PBE predicts that ZnKSb (space group P-6m2) has a volume of 32.7 Å³ per atom. In the lab, ZnKSb (P63/mmc) shows a volume of 31.24 Å³/atom (diffraction).

SevenNet-0 (machine-learned potential) predicts that GaAlIn2O6 (space group R3) has a volume of 11.3 Å³ per atom.

SevenNet-0 (machine-learned potential) predicts that ZnCa3F8 (space group Pm-3m) has a volume of 13.2 Å³ per atom.

PBEsol gives Cd2MgSe2S (space group P21) a volume of 26.3 Å³ per atom.

PET-OMat-S (machine-learned potential) predicts that Ni6FeMn (space group P4/mmm) has a volume of 11.2 Å³ per atom.

LDA predicts that Sb2Ge2Se5 (space group P-3m1) has a volume of 23.6 Å³ per atom.

PET-OMAD-S (machine-learned potential) predicts that In3GaN3As (space group Cm) has a volume of 17.1 Å³ per atom.

non-SCC DFTB (tight binding) predicts that β-trisilicon tetranitride (space group P63/m) has a volume of 10.5 Å³ per atom. Measurements on it find a volume of 10.42 Å³/atom (diffraction).

GFN1-xTB (tight binding) gives GaB3As4 (space group P-43m) a volume of 15.7 Å³ per atom.

MACE-MPA-0 (machine-learned potential) predicts that Pb6SeTe5 (space group P-3m1) has a volume of 34.5 Å³ per atom.

PET-OMAD-S+D3(BJ) (machine-learned potential) predicts that caesium triiodide (space group Pnma) has a volume of 41.3 Å³ per atom. In the lab, it shows a volume of 47.45 Å³/atom (diffraction).

MACE-MPA-0+D3(BJ) (machine-learned potential) gives TiSiN2O (space group Cc) (remark: doubtful: it relaxed to a cell whose proportions differ from the given one's by over 8%) a volume of 13.4 Å³ per atom.